DFT results

Formula, Space group, System, Theory, V/N [A^3/atom], observed
MgSiF6, P312, -, DFT-r2SCAN, 10.2, -
CsCa(OH)3, P1, -, r2SCAN+rVV10, 13.1, -
SiI3, R-3, -, r2SCAN+D4, 42.4, "volume = 40.90 Å³/atom (173 K, diffraction)"
beta-Cu2As2O7, -, -, vdW-DF3-opt2, 12.5, "Cu2As2O7 (C2/c): volume = 12.40 Å³/atom (293 K, diffraction)"
LiTlCu2O4, P42/mmc, -, DFT-r2SCAN, 10.9, -
NiScO3, Cmcm, -, r2SCAN+U, 10.7, -
LiPtCrO4, Imma, -, DFT-PBEsol, 10.6, -
Ba3Zr4O11, Cmmm, -, DFT-r2SCAN, 14.7, -
LiPbCu2F7, Cc, -, DFT-HSE06, 13.7, -
Ba4Fe4O9, Cmmm, -, r2SCAN+U, 15.2, -
UNi2H6, P6/mmm, -, DFT-r2SCAN, 7.8, -
LaCd4Bi4, C2/m, -, DFT-r2SCAN, 33.8, -
B20 CoGe, -, -, DFT-r2SCAN, 12.1, -
CsBSe3, P21/c, -, r2SCAN+rVV10, 28.2, volume = 28.56 Å³/atom (diffraction)
NaGaTi2O6, Amm2, -, DFT-r2SCAN, 12.1, -
Cs2RbGdI6, R3, -, DFT-PBE, 57.5, -
Ti3MoAl4, I4/mmm, -, DFT-r2SCAN, 15.7, -
Li2CdAs2, P63mc, -, r2SCAN+rVV10, 20.6, -
TaW3C, P4/mmm, -, DFT-r2SCAN, 14.4, -
NiBO3, R-3, -, r2SCAN+U, 8.3, -
LiMoF6, P-1, -, r2SCAN+U, 12.8, -
ordered Cs0.5K0.5PbF3, I-42m, -, DFT-r2SCAN, 21.3, -
U2Ni2Sn, P4/mbm, -, DFT-r2SCAN, 19.7, -
Li3AlS3, C2, -, DFT-r2SCAN, 18.1, -
Fe(IO3)3, P63, -, r2SCAN+rVV10, 14.4, -
BaBe4As2Se2, Amm2, -, rev-vdW-DF2, 21.1, -
Li3PO2F4, Ama2, -, DFT-HSE06, 12.3, -
Ba2LaCu2AuO7, Pmmm, -, DFT-r2SCAN, 14.4, -
Tl2Hg3Se4, C2/c, -, DFT-r2SCAN, 29.3, "volume = 27.26 Å³/atom (293 K, diffraction)"
Cd2In2S5, R3m, no spin, r2SCAN+rVV10, 24.0, -
BiMn7O12, Im-3, -, DFT-r2SCAN, 10.3, -
Ga2(NH2)F5, C2, -, r2SCAN+rVV10, 9.6, -